First-principles data

With DFT-LDA, we obtain for NaZn₂Al₂ in I4/mmm, no. 139 (strained +3.6% in shear between [001] and [110]) a ⟨d_NN⟩ of 2.650 Å, a minimum first-shell coordination distance d_min of Na of 3.013 Å and a distance from sodium to the furthest atom in its first coordination sphere of 3.090 Å.
With DFT (PBEsol), we obtain for HfW₂MoN₄ in P3̄m1, no. 164 (under biaxial strain of +2.4% in the (112̄0) plane, other dimensions fixed) a D(E) averaged from about 0.2 eV below to about 0.2 eV above E_F of 0.375 states/eV per atom, an energy relative to the unstrained structure of 31.03 meV atom⁻¹ and an average in-plane stress (tensile positive) of 19.31 GPa.
With r2SCAN meta-GGA, we obtain for V2O5 in I4/mmm a mean atomic volume of 15.2 Å3/atom. Experiment gives V2O5 (Pmmn) a volume of 12.80 Å³/atom (292 K, diffraction).
With DFT (PBE), we obtain for Sr₂BiTaO₆ in P4/mmm, no. 123 a D(E) averaged from about 0.2 eV below to about 0.2 eV above E_F of 0.111 states/eV per atom.
Calculations on TiTa₂N₃ in I4/mmm, no. 139 with DFT (PBEsol) yield a lowest zone-center optical phonon frequency (negative if imaginary) of 90.14 cm^-1.
With PBE+D3(BJ), we obtain for NaCl-type NaH (under uniaxial strain of +1.2% in the [001] direction) a mean atomic volume of 13.3 Å3/atom. When unstrained NaH (Fm-3m) is measured, the volume is 14.53 Å³/atom (diffraction).
With PET-OMAD-S (machine-learned potential), we obtain for Be₄TeO₇ in F4̄3m, no. 216 (-1% (111) biaxial strain) a mean atomic volume of 9.3 Å3/atom. As measured, unstrained Be4TeO7 (F-43m) has a volume of 9.06 Å³/atom (diffraction).
With DFT (PBE), we obtain for NaLuAg₈Sb₄ in C2/m, no. 12 a D(E) averaged from about 0.4 eV below to about 0.4 eV above E_F of 0.193 states/eV per atom.
With MACE-MPA-0 (machine-learned potential), we obtain for LiBiZrTiO₆ in Cm, no. 8 (remark: without LO-TO splitting) an ω_max(Γ) of 824 cm^-1.
With revTPSS, we obtain for B2 NiGa in Pm3̄m, no. 221 (with the lattice vectors of NiAl) a bulk modulus of 188 GPa.
With PET-OMAD-S (machine-learned potential), we obtain for a 2D sheet of NbSSe (both in-plane lattice constants changed by +0.75%) (remark: without LO-TO splitting) an ω_max(Γ) of 349 cm^-1.
Calculations on LiAg3Cl4 in C2/m with DFT (PBE) yield a m_e* of 0.31 m_0.
Calculations on KC₈ in P6/mmm, no. 191 (with the lattice vectors of RbC₈) with DFT (PBEsol) yield a ⟨d_NN⟩ of 1.622 Å and a mean distance between the potassium site and the 12 closest atoms of 3.149 Å.
With DFT (PBEsol), we obtain for InAl₂N₃ in Cmc2₁, no. 36 (with the lattice vectors of YAl₂N₃) an orientationally averaged effective hole mass (harmonic average) of 0.539 m_0.
With CHGNet 0.3.0 (machine-learned potential), we obtain for Sc₂O₃ in R3̄c, no. 167 a mean atomic volume of 11.9 Å3/atom. In experiments on Sc2O3 (Ia-3), the volume is 11.96 Å³/atom (diffraction).
With DFT (PBEsol), we obtain for Ga₄N₃F₃ in C2, no. 5 (with the lattice vectors of Al₄N₃F₃) a calculated minimum direct energy gap of 2.059 eV.
Calculations on Sc₂Sb₂Te₃ in R3̄m, no. 166 (with the lattice vectors of Sc₂Bi₂Te₃) with PBE+D3(BJ) yield a D(E) averaged from about 0.2 eV below to about 0.2 eV above E_F of 1.004 states/eV per atom.
Calculations on Pd₂PSb₂Br in P2₁, no. 4 with PET-OMat-S (machine-learned potential) yield a lowest zone-center optical phonon frequency (negative if imaginary) of 43.97 cm^-1.
Calculations on Ga₂TeSe in R3m, no. 160 (-1% (0001) biaxial strain) with PBE+D3(BJ) yield an energy relative to the unstrained structure of 1.751 meV atom⁻¹ and an average in-plane stress (tensile positive) of -0.958 GPa.
With BLYP+D3, we obtain for wurtzite InP a lowest zone-center optical phonon frequency (negative if imaginary) of 47.24 cm^-1.
With DFT (PBE), we obtain for ScInAl₂N₄ in I4̄, no. 82 (+1% (001) biaxial strain) (remark: without LO-TO splitting) an ω_max(Γ) of 652 cm^-1.
With DFT (PBEsol), we obtain for FeNiSn2 in P6/mmm (at 6 GPa) a total magnetic moment per atom of 0.39 μ_B/atom.
Calculations on YLuAl₂O₆ in P3̄m1, no. 164 (at 5 gigapascals) with HSE06@PBE yield a calculated minimum direct energy gap of 6.177 eV.
With PBE+D3(BJ), we obtain for CdI2-type HfS₂ (remark: without LO-TO splitting) an ω_max(Γ) of 333 cm^-1. As measured, it has a highest zone-centre phonon of 337.4 cm⁻¹ (1T, single crystal, 300 K, Raman scattering).
Calculations on VReS2Te2 in P-6m2 (on the lattice of NbReS2Te2) with rev-vdW-DF2 yield a D(E) averaged from about 0.2 eV below to about 0.2 eV above E_F of 0.634 states/eV per atom, a spin polarization near the Fermi level of -15.59 % and a highest spin moment of any atom of 0.787 μB.
Calculations on CoPd₃Cu₂Sn₆ in P3̄m1, no. 164 (under uniaxial strain of -3% in the [0001] direction) with DFT (PBEsol) yield a lattice constant a of 4.091 Å, a c of 15.30 Å, a D_calc of 9.121 g/cm^3, a ⟨d_NN⟩ of 2.581 Å, a minimum first-shell coordination distance d_min of Co of 2.399 Å and a distance from cobalt to the furthest atom in its first coordination sphere of 2.603 Å.
Calculations on Ba₆PtSnO₂ in P4/mmm, no. 123 with SevenNet-0 (machine-learned potential) yield a Voigt–Reuss–Hill shear modulus of 14.51 GPa, a VRH Young's modulus of 39.32 GPa, an elastic stiffness constant C11 of 63.89 GPa, an elastic stiffness constant C12 of 35.86 GPa, an elastic stiffness constant C13 of 35.12 GPa and an elastic stiffness constant C33 of 65.23 GPa.
Calculations on BaGa₂H₂ in P3̄m1, no. 164 (under uniaxial strain of +1.5% in the [0001] direction) with vdW-DF-cx yield a mean atomic volume of 17.3 Å3/atom. In the lab, unstrained BaGa2H2 (P-3m1) shows a volume of 17.40 Å³/atom (diffraction).
Calculations on Hf2ZrNbO8 in Pmm2 with DFT (PBE) yield a mean atomic volume of 11.2 Å3/atom.
Calculations on Ag₂GaAlS₄ in Aem2, no. 39 with DFT (PBEsol) yield a Voigt–Reuss–Hill shear modulus of 19.79 GPa, a VRH Young's modulus of 54.17 GPa, a highest Γ-point phonon frequency of the simulation cell of 470.7 cm^-1 and an E − E(I4̄ ordering) of 58.11 meV atom⁻¹.
Calculations on zincblende ZnO (strained +1.8% in shear between [001] and [110]) with PBE+D4+U yield a calculated E_g of 1.37 eV. When unstrained ZnO (zinc blende, F-43m) is measured, the band gap is 3.27 eV.
With DFT (PBEsol), we obtain for K₂ZrO₃ in Pnma, no. 62 an orientationally averaged effective hole mass (harmonic average) of 2.320 m_0.